Simulation summary

Calculations on Ga3AlN4 (gallium aluminum nitride) (Pm, no. 6) with r2SCAN yield a calculated Kane energy of the transition across the least direct gap of 3.74 eV. Calculations on MgSbO3 (R3) with r2SCAN yield a formation energy of -1.99 eV/atom. Calculations on Bi1 Cl1 Mn1 S2 (Pnma, no. 62) with HSE06 yield a calculated band gap of 2.72 eV. Calculations on Sr2Sn intermetallic (Pnma, no. 62) with HSE06+D3 yield a formation energy of -0.78 eV/atom. With r2SCAN, we obtain for SiN2 (Pa-3) a static dielectric constant of 10.7. Calculations on LuInO3 (lutetium indium oxide) (R-3, no. 148) with HSE06 yield a lattice thermal conductivity in its best direction at 300 K by the Boltzmann equation in HSE06 of 11.08 W/(m K). Calculations on a (001) slab of orthorhombic BiCrO3 with r2SCAN+U yield a surface energy of 1.18 J/m2. Calculations on cubic perovskite BaZrO3 with MPB, on r2SCAN with the gap of HSE06 yield a least pitch of two waveguides at 633 nm of 1069 nm. With Meep, on r2SCAN, we obtain for Hf3ZnSi3 (hafnium zinc silicide) (C2/m, no. 12) a wire-grid extinction ratio at 365 nm of 36.7 dB and a wire-grid transmittance at 365 nm of 64 %. Calculations on AgCuVO4 (silver copper vanadium oxide) (Pnma, no. 62) with r2SCAN yield a largest atomic moment of 0.63 μB, a magnetisation of 0.00 T and a lead of parallel spins over the best other order of -26 meV per magnetic atom. Experiment gives it an ordered moment of 0.13 μB (for Cu, 0.13 K, neutron powder diffraction). With r2SCAN, we obtain for Y2In intermetallic (P63/mmc, no. 194) a volume of 28.4 Å³/atom. In experiments on it, the volume is 28.26 Å³/atom (diffraction). With r2SCAN, we obtain for a (113) slab of Ta2CoAl8 intermetallic (P4/mmm, no. 123) (ISPIN = 1) a work function of 4.60 eV. Calculations on MgGeO3 (Pbca) with r2SCAN yield a formation energy of -2.35 eV/atom. In the lab, MgGeO3 (phase not stated) shows a formation enthalpy of -1208.3 kJ/mol (298 K). With Boltzmann equation in r2SCAN+rVV10, we obtain for Mg2TeSe (R3m) a share of the lattice thermal conductivity that is tunnelling between modes at 300 K by the Boltzmann equation in r2SCAN of 0.51 %, a ratio of the best direction's lattice thermal conductivity to the worst's at 300 K by the Boltzmann equation in r2SCAN of 1.26, a lattice thermal conductivity in its worst direction at 300 K by the Boltzmann equation in r2SCAN of 10.32 W/(m K), a mean width of the phonons, as a share of their frequency, at 300 K by the Boltzmann equation in r2SCAN of 0.85 %, a mean lattice thermal conductivity at 300 K by the Boltzmann equation in r2SCAN of 12.12 W/(m K) and a mean lattice thermal conductivity in r2SCAN with dispersion forces at 300 K in grains of 20 nm of 3.02 W/(m K). With strained cells' stresses (r2SCAN), we obtain for B3 AlSb a longitudinal modulus, as AMSET was given it of 99 GPa. Calculations on β-Eu2SiO4 with r2SCAN (remark: without LO-TO splitting) yield a highest zone-center phonon of 951 cm-1.